Simulation summary

| compound | space group | case | measured | functional | result |
|---|---|---|---|---|---|
| CsCl-type PuTe | - | - | - | BLYP | E_f -1.09 eV/atom |
| perovskite YScO3 | - | uniaxial ε_[100] = +1.5%, ε⊥ = 0 | - | DD-PBE0 | calculated Eg (direct) 6.559 eV; median ħω of optical transitions 10.46 eV |
| PtN2 | Pa-3 | ε_biax = -1% in the (111) plane | unstrained PtN2 (Pa-3): a = 4.804 Å (synchrotron X-ray diffraction) | HSE06 hybrid DFT | cell parameter a 4.765 Å; mass per unit volume 13.70 g cm⁻³; average nearest-neighbour interatomic distance 1.626 Å; shortest bond length from N to its first coordination sphere 1.412 Å; first-shell N bond distance (max.) 1.415 Å; relative change in the (111) interplanar spacing 0.862 % |
| Rh5Ge | C2/m | - | - | DFT (PBEsol) | electronic density of states near the Fermi level (within about 0.2 eV) 1.173 states/eV per atom |
| TiTa2NiSi4 | Pmm2 | - | - | DFT (PBEsol) | V/N 14.3 Å³ per atom |
| MnCo2Ni5 | Cmmm | - | - | DFT (PBEsol) | net magnetization 1.14 μB per atom |
| Co2NiGa | P4/mmm | - | - | r2SCAN meta-GGA | E_f -0.13 eV/atom |
| Ca4Bi2O | I4/mmm | under +1.2% shear between [001] and [100] | - | DFT (PBEsol) | me* 0.20 m0 |
| V2FeCo3 | C2 | - | - | DFT (PBEsol) | shortest bond length from Co to its first coordination sphere 2.432 Å; first-shell Co bond distance (max.) 2.611 Å |
| Y3InAlN5 | R3m | - | - | r2SCAN meta-GGA | orientationally averaged effective hole mass (harmonic average) 0.670 m0 |
| Hf2Zr2Se7Te | Cm | +1% axial strain in the [001] direction | - | rVV10 | V/N 26.8 Å³ per atom |
| CaAg2SnS4 | I222 | - | - | HSE06 hybrid DFT | calculated Eg (direct) 2.388 eV |